Computed values

When AgPO3 (space group R3m) is calculated with r2SCAN (remark: doubtful), the unit-cell parameter c is 7.872 Å.
When CdMgSSe (space group P3m1, No. 156) (biaxial ε$_∥$ = -2.4%, (10$\bar{1}$0) plane) is calculated with PBE, the unit-cell parameter c is 6.703 Å, the density ρ is 3.998 g/cm³, the average nearest-neighbor distance is 2.529 Å, the minimum distance from Cd to its nearest neighbors is 2.547 Å, the longest Cd–neighbour distance in the first coordination sphere is 2.626 Å and the out-of-plane strain normal to (10$\bar{1}$0) is 2.500 %.
We ran PBE on Co$_6$ZrHfB (space group P4mm, No. 99) (biaxial ε$_∥$ = -3.6%, (100) plane) and found that its unit-cell parameter c is 7.079 Å, its density ρ is 10.13 g/cm³, its average nearest-neighbor distance is 2.176 Å, its minimum distance from B to its nearest neighbors is 1.856 Å, its longest B–neighbour distance in the first coordination sphere is 1.980 Å and its out-of-plane strain normal to (100) is 2.883 %.
When Cd2Sb2Te5 (space group P-3m1) (+1.5% uniaxial strain along [11-20]) is calculated with PBE+D3(BJ) (remark: doubtful), the unit-cell parameter c is 16.53 Å.
We ran r2SCAN on famatinite-type AlGa$_3$As$_4$ (biaxial ε$_∥$ = +1.5%, (100) plane) and found that its unit-cell parameter c is 11.51 Å, its density ρ is 4.803 g/cm³, its average nearest-neighbor distance is 2.468 Å, its minimum distance from As to its nearest neighbors is 2.467 Å, its longest As–neighbour distance in the first coordination sphere is 2.470 Å and its out-of-plane strain normal to (100) is -1.338 %.
We ran PBEsol on Ba2ZrTiO6 (space group P4/mmm) (+0.5% biaxial strain in the (100) plane) and found that its unit-cell parameter c is 8.181 Å, its density ρ is 6.125 g/cm³, its average nearest-neighbor distance is 2.178 Å, its minimum distance from O to its nearest neighbors is 1.949 Å, its longest O–neighbour distance in the first coordination sphere is 2.142 Å and its out-of-plane strain normal to (100) is -0.290 %.
Experiment gives unstrained AuK5As2 (P63/mmc) a = 5.73, c = 19.216 Å (single crystal, single-crystal X-ray diffraction). When AuK$_5$As$_2$ (space group P6$_3$/mmc, No. 194) (biaxial ε$_∥$ = -0.8%, (10$\bar{1}$0) plane) is calculated with PBEsol, the unit-cell parameter c is 19.00 Å, the density ρ is 3.384 g/cm³, the average nearest-neighbor distance is 2.969 Å, the minimum distance from As to its nearest neighbors is 2.467 Å, the longest As–neighbour distance in the first coordination sphere is 2.467 Å and the out-of-plane strain normal to (10$\bar{1}$0) is 0.537 %.
When Mn2FeNi (space group P4/mmm) (-2.25% biaxial strain in the (100) plane) is calculated with PBEsol, the unit-cell parameter c is 5.469 Å, the density ρ is 8.420 g/cm³, the average nearest-neighbor distance is 2.424 Å, the minimum distance from Ni to its nearest neighbors is 2.452 Å, the longest Ni–neighbour distance in the first coordination sphere is 2.452 Å and the out-of-plane strain normal to (100) is 3.091 %.
In experiments on unstrained Ni2B (CuAl2 type, I4/mcm), a = 4.993, c = 4.249 Å and the density is 7.9 g/cm³. We ran PBE on Ni$_2$B (dinickel boride) (space group I4/mcm, No. 140) (biaxial ε$_∥$ = -2%, (100) plane) and found that its unit-cell parameter c is 4.180 Å, its density ρ is 8.229 g/cm³, its average nearest-neighbor distance is 2.104 Å, its minimum distance from Ni to its nearest neighbors is 2.111 Å and its longest Ni–neighbour distance in the first coordination sphere is 2.702 Å.
When VTa$_4$C$_5$ (space group I4/mmm, No. 139) (+3% uniaxial deformation along [100]) is calculated with PBE, the unit-cell parameter c is 22.02 Å, the density ρ is 12.54 g/cm³, the average nearest-neighbor distance is 2.173 Å, the minimum distance from V to its nearest neighbors is 2.136 Å, the longest V–neighbour distance in the first coordination sphere is 2.241 Å and the average Poisson strain is -0.688 %.
We ran PBEsol on ZnHgS$_2$ (space group R3m, No. 160) (remark: doubtful) and found that its unit-cell parameter c is 19.66 Å.
We ran PBEsol on Ru$_3$Sr$_2$BaO$_9$ (space group P4/mmm, No. 123) (biaxial ε$_∥$ = +0.5%, (100) plane) and found that its unit-cell parameter c is 11.89 Å, its density ρ is 6.856 g/cm³, its average nearest-neighbor distance is 2.125 Å, its minimum distance from Sr to its nearest neighbors is 2.739 Å, its longest Sr–neighbour distance in the first coordination sphere is 2.783 Å and its out-of-plane strain normal to (100) is -0.317 %.
When In$_3$P$_2$As (space group I$\bar{4}$m2, No. 119) (biaxial ε$_∥$ = -1.6%, (100) plane) is calculated with r2SCAN, the unit-cell parameter c is 17.61 Å, the density ρ is 5.104 g/cm³, the average nearest-neighbor distance is 2.555 Å, the minimum distance from As to its nearest neighbors is 2.600 Å, the longest As–neighbour distance in the first coordination sphere is 2.613 Å and the out-of-plane strain normal to (100) is 1.168 %.
We ran PBEsol on SnSiC2 (space group P-4m2) (+1% biaxial strain in the (100) plane) and found that its unit-cell parameter c is 4.765 Å, its density ρ is 5.418 g/cm³, its average nearest-neighbor distance is 1.990 Å, its minimum distance from Si to its nearest neighbors is 1.931 Å, its longest Si–neighbour distance in the first coordination sphere is 1.945 Å and its out-of-plane strain normal to (100) is -0.388 %.
As measured, unstrained PdSe (B34, P42/m) has a = 6.73, c = 6.91 Å. As measured, unstrained PdSe (P42/m) has a density of 7.8 g/cm³. When PdSe (palladium monoselenide) (space group P4$_2$/m, No. 84) (+2% uniaxial deformation along [100]) is calculated with PBEsol, the unit-cell parameter c is 6.884 Å, the density ρ is 7.850 g/cm³, the average nearest-neighbor distance is 2.436 Å, the minimum distance from Pd to its nearest neighbors is 2.428 Å, the longest Pd–neighbour distance in the first coordination sphere is 2.464 Å and the average Poisson strain is -0.766 %.
When In$_2$PAs (space group R3m, No. 160) (+1% uniaxial deformation along [11$\bar{2}$0]) is calculated with PBEsol, the unit-cell parameter c is 41.40 Å, the density ρ is 5.176 g/cm³, the average nearest-neighbor distance is 2.577 Å, the minimum distance from In to its nearest neighbors is 2.549 Å, the longest In–neighbour distance in the first coordination sphere is 2.635 Å and the average Poisson strain is -0.287 %.
We ran PBEsol on PdFe$_2$Ru (space group P4/mmm, No. 123) (biaxial ε$_∥$ = -1.5%, (100) plane) (remark: not the ground state) and found that its unit-cell parameter c is 5.795 Å, its density ρ is 10.24 g/cm³, its average nearest-neighbor distance is 2.543 Å, its minimum distance from Fe to its nearest neighbors is 2.522 Å, its longest Fe–neighbour distance in the first coordination sphere is 3.051 Å and its out-of-plane strain normal to (100) is 2.622 %.
We ran r2SCAN on BiLa$_2$FeO$_6$ (space group R$\bar{3}$, No. 148) (+0.8% uniaxial deformation along [1$\bar{1}$00]) and found that its unit-cell parameter c is 13.90 Å, its density ρ is 7.304 g/cm³, its average nearest-neighbor distance is 2.132 Å, its minimum distance from O to its nearest neighbors is 2.023 Å, its longest O–neighbour distance in the first coordination sphere is 2.044 Å and its average Poisson strain is -0.294 %.
In experiments on unstrained Bi2MnCa (P4/nmm), a = 4.498, c = 11.069 Å (295 K, neutron powder diffraction). When Bi$_2$MnCa (space group P4/nmm, No. 129) (biaxial ε$_∥$ = +3.6%, (100) plane) is calculated with PBEsol, the unit-cell parameter c is 10.91 Å, the density ρ is 7.843 g/cm³, the average nearest-neighbor distance is 3.022 Å, the minimum distance from Ca to its nearest neighbors is 3.370 Å, the longest Ca–neighbour distance in the first coordination sphere is 3.721 Å and the out-of-plane strain normal to (100) is -2.838 %.
When Al$_3$CuIr (space group P3m1, No. 156) (biaxial ε$_∥$ = -2.4%, (10$\bar{1}$0) plane) is calculated with PBE, the unit-cell parameter c is 4.956 Å, the density ρ is 7.365 g/cm³, the average nearest-neighbor distance is 2.452 Å, the minimum distance from Cu to its nearest neighbors is 2.435 Å, the longest Cu–neighbour distance in the first coordination sphere is 2.886 Å and the out-of-plane strain normal to (10$\bar{1}$0) is 1.784 %.
We ran PBE on ZnIr$_2$Si$_2$ (space group P$\bar{3}$m1, No. 164) (biaxial ε$_∥$ = +0.5%, (0001) plane) (remark: doubtful) and found that its unit-cell parameter c is 5.397 Å.
When Hg$_2$Cd$_3$Te$_5$ (space group R3m, No. 160) (biaxial ε$_∥$ = -2%, (100) plane) is calculated with PBE, the unit-cell parameter c is 56.14 Å, the density ρ is 6.401 g/cm³, the average nearest-neighbor distance is 2.845 Å, the minimum distance from Cd to its nearest neighbors is 2.838 Å, the longest Cd–neighbour distance in the first coordination sphere is 2.864 Å and the out-of-plane strain normal to (100) is 1.756 %.
When MgZn5O6 (space group P3m1) (+1.6% biaxial strain in the (10-10) plane) is calculated with PBE, the unit-cell parameter c is 16.08 Å, the density ρ is 4.927 g/cm³, the average nearest-neighbor distance is 2.009 Å, the minimum distance from Mg to its nearest neighbors is 1.990 Å, the longest Mg–neighbour distance in the first coordination sphere is 2.013 Å and the out-of-plane strain normal to (10$\bar{1}$0) is -1.618 %.
Experiment gives unstrained GaP (cubic, F-43m) a density of 4.138 g/cm³ (300 K). When GaP (gallium monophosphide) (space group R$\bar{3}$m, No. 166) (biaxial ε$_∥$ = +2%, (11$\bar{2}$0) plane) is calculated with PBEsol, the unit-cell parameter c is 19.45 Å, the density ρ is 4.016 g/cm³, the average nearest-neighbor distance is 2.306 Å, the minimum distance from P to its nearest neighbors is 2.228 Å, the longest P–neighbour distance in the first coordination sphere is 2.406 Å and the out-of-plane strain normal to (11$\bar{2}$0) is -0.890 %.
When ZnHgSeTe (space group R3m, No. 160) is calculated with PBE (remark: doubtful), the unit-cell parameter c is 21.45 Å.
In experiments on unstrained MoN (hexagonal), the density is 9.2 g/cm³ (298 K). When MoN (molybdenum mononitride) (space group P6$_3$/mmc, No. 194) (-0.8% uniaxial deformation along [11$\bar{2}$0]) is calculated with PBEsol, the unit-cell parameter c is 11.32 Å, the density ρ is 9.330 g/cm³, the average nearest-neighbor distance is 2.143 Å, the minimum distance from Mo to its nearest neighbors is 2.128 Å, the longest Mo–neighbour distance in the first coordination sphere is 2.192 Å and the average Poisson strain is 0.193 %.
When Al$_3$Ga$_3$Pd$_4$La$_2$ (space group P6/mmm, No. 191) (biaxial ε$_∥$ = +1%, (10$\bar{1}$0) plane) is calculated with PBEsol, the unit-cell parameter c is 8.563 Å, the density ρ is 7.530 g/cm³, the average nearest-neighbor distance is 2.708 Å, the minimum distance from Al to its nearest neighbors is 2.588 Å, the longest Al–neighbour distance in the first coordination sphere is 2.743 Å and the out-of-plane strain normal to (10$\bar{1}$0) is -0.850 %.
We ran LDA on In$_4$PBi$_3$ (space group Amm2, No. 38) (+1% uniaxial deformation along [010]) and found that its unit-cell parameter c is 8.826 Å, its density ρ is 8.821 g/cm³, its average nearest-neighbor distance is 2.866 Å, its minimum distance from P to its nearest neighbors is 2.677 Å and its average Poisson strain is -0.476 %.
When Al$_5$Rh$_2$Ru$_3$ (space group P4/mmm, No. 123) (biaxial ε$_∥$ = +1%, (100) plane) is calculated with PBEsol, the unit-cell parameter c is 15.03 Å, the density ρ is 8.038 g/cm³, the average nearest-neighbor distance is 2.575 Å, the minimum distance from Rh to its nearest neighbors is 2.605 Å, the longest Rh–neighbour distance in the first coordination sphere is 2.606 Å and the out-of-plane strain normal to (100) is -0.800 %.
When CuPt-ordered Ga2PAs (space group R3m) (-2% uniaxial strain along [11-20]) is calculated with PBE, the unit-cell parameter c is 19.55 Å, the density ρ is 4.632 g/cm³, the average nearest-neighbor distance is 2.402 Å, the minimum distance from As to its nearest neighbors is 2.439 Å, the longest As–neighbour distance in the first coordination sphere is 2.483 Å and the average Poisson strain is 0.426 %.
We ran PBE+D3(BJ) on AlB$_2$N$_3$ (space group P$\bar{6}$m2, No. 187) (at p = 2 GPa) (remark: doubtful) and found that its unit-cell parameter c is 18.95 Å and its (V − V$_0$)/V$_0$ is -6.581 %.
When GaCo$_3$Fe$_2$ (space group P4/mmm, No. 123) (biaxial ε$_∥$ = +3%, (100) plane) is calculated with PBEsol, the unit-cell parameter c is 8.629 Å, the density ρ is 8.669 g/cm³, the average nearest-neighbor distance is 2.443 Å, the minimum distance from Ga to its nearest neighbors is 2.505 Å, the longest Ga–neighbour distance in the first coordination sphere is 2.505 Å and the out-of-plane strain normal to (100) is -3.308 %.